First-principles data

Task: estimate the HISS result for IrIn2 (space group C2/m) (+4.5% biaxial strain in the (001) plane).
Answer: calculated band-gap energy 0.0 eV

Task: estimate the hybrid DFT (HSE06) result for CaCu2Se2 (space group C2/m).
Answer: calculated band-gap energy 1.8 eV

Task: estimate the ωB97X result for monoclinic SrSnS2 (space group Pm) (remark: doubtful).
Answer: calculated band-gap energy 4.3 eV

Q: What does hybrid DFT (HSE06) give for trigonal In3AlP2As2 (space group P3m1)?
A: The calculated band-gap energy is 1.1 eV.

Q: What does evGW0@r2SCAN give for rhombohedral WTe2 (space group R3m)?
A: The calculated band-gap energy is 1.3 eV.
Experimentally, WTe2 (1T' monolayer, Pmn21) has a band gap of 0.06 eV (monolayer, film, ARPES).

Task: estimate the AK13 result for cubic HfIrSb (space group F-43m) (in the TiIrSb lattice).
Answer: calculated band-gap energy 1.7 eV

Task: estimate the hybrid DFT (HSE06) result for cubic Fr2NaInF6 (space group Fm-3m).
Answer: calculated band-gap energy 7.3 eV

Q: What does HSE06+D3(BJ) give for monoclinic GeTe2 (space group P2_1/c) (remark: doubtful: the gap is so narrow that the bands may be crossed or inverted)?
A: The calculated band-gap energy is 0.1 eV.
Experiment gives GeTe2 (phase not stated) an optical gap of 0.81 eV (film, annealed at 120 °C, partly crystallised, Tauc plot).

Q: What does GW (G₀W₀@PBE) give for hexagonal MoP?
A: The calculated band-gap energy is 0.0 eV.
As measured, it has a band gap of 0 eV (a metal, no gap).

Task: estimate the HSE06+D3(BJ) result for hexagonal TiSe2 (space group P6_3mc) (biaxially strained by -0.8% in the (0001) plane).
Answer: calculated band-gap energy 0.0 eV
As measured, unstrained TiSe2 (1T, normal state (1x1x1), P-3m1) has a band gap of 0.07 eV (300 K, earlier equilibrium experiments).

Q: What does evGW0@r2SCAN give for tetragonal LiCd2AlSe4 (space group I-4) (at a pressure of 2 GPa)?
A: The calculated band-gap energy is 3.3 eV.

Q: What does hybrid DFT (HSE06) give for SiGe5 (space group P-4m2)?
A: The calculated band-gap energy is 0.9 eV.

Task: estimate the HSEsol result for InYAuAg (space group F-43m).
Answer: calculated band-gap energy 0.0 eV

Q: What does r2SCAN+rVV10 give for trigonal Pb2SiC3 (space group P3m1)?
A: The calculated band-gap energy is 0.0 eV.

Task: estimate the DFT (LDA) result for hexagonal NbMo2Se2Te4 (space group P-6m2).
Answer: calculated band-gap energy 0.0 eV

Q: What does optB86b-vdW give for monoclinic Si3C (space group C2/m) (biaxially strained by +0.75% in the (001) plane)?
A: The calculated band-gap energy is 0.0 eV.

Q: What does AM05 give for D022 VAl3 (space group I4/mmm)?
A: The calculated band-gap energy is 0.0 eV.

Q: What does PBEsol+D3(BJ) give for tetragonal MgCdZn2Te4 (space group I-42m)?
A: The calculated band-gap energy is 1.2 eV.

Task: estimate the TPSS result for cubic MgZrPtAg (space group F-43m).
Answer: calculated band-gap energy 0.0 eV

Q: What does hybrid DFT (HSE06) give for orthorhombic TiMo2 (space group Cmcm)?
A: The calculated band-gap energy is 0.0 eV.

Task: estimate the evGW0@PBEsol result for LiHf2N3 (space group P-3m1).
Answer: calculated band-gap energy 2.8 eV

Task: estimate the RS-DDH result for greenockite (CdS) (+2% strain along [11-20], no Poisson relaxation).
Answer: calculated band-gap energy 2.2 eV
Experiment gives unstrained CdS (greenockite, P63mc) a band gap of 2.4 eV.

Task: estimate the DFT-PBEsol result for trigonal ZnS (space group P3m1) (biaxially strained by -2% in the (11-20) plane).
Answer: calculated band-gap energy 2.1 eV
As measured, unstrained ZnS (phase not stated) has a band gap of 3.67 eV.

Task: estimate the GFN1-xTB (tight binding) result for tetragonal AlB4N5 (space group I-4m2) (under uniaxial strain of +2% in the [110] direction).
Answer: calculated band-gap energy 2.2 eV

Task: estimate the evGW0@r2SCAN result for hcp Ar (at a pressure of 8 GPa).
Answer: calculated band-gap energy 14.1 eV
As measured, Ar (solid, Fm-3m) at ambient pressure has a band gap of 13.85 eV (exciton series limit, solidified gas, electron energy loss).

Q: What does PBE0 give for tetragonal ZnSnAs2 (space group I-42d) (in the ZnSnP2 lattice)?
A: The calculated band-gap energy is 1.9 eV.
As measured, unstrained ZnSnAs2 (chalcopyrite, I-42d) has a band gap of 0.73 eV (300 K).

Q: What does hybrid DFT (HSE06) give for hexagonal KAuI2 (space group P6_3/mmc)?
A: The calculated band-gap energy is 4.1 eV.

Q: What does hybrid DFT (HSE06) give for trigonal RbCsPdC2 (space group P3m1)?
A: The calculated band-gap energy is 2.5 eV.

Task: estimate the GW (G₀W₀@r2SCAN) result for tetragonal MgTe (space group P4_2/mnm) (at a pressure of 1 GPa).
Answer: calculated band-gap energy 4.2 eV
In the lab, MgTe (phase not stated) at ambient pressure shows a band gap of 3.6 eV.

Task: estimate the hybrid DFT (HSE06) result for GaInF4 (space group C2/c).
Answer: calculated band-gap energy 3.3 eV

Task: estimate the DFT (r2SCAN) result for Mg2Cd3HgTe6 (space group P3m1).
Answer: calculated band-gap energy 0.9 eV

Q: What does HSEsol give for monoclinic NbP2 (space group C2/m) (biaxially strained by +0.5% in the (001) plane) (remark: doubtful: the cell isn't fully relaxed)?
A: The calculated band-gap energy is 0.0 eV.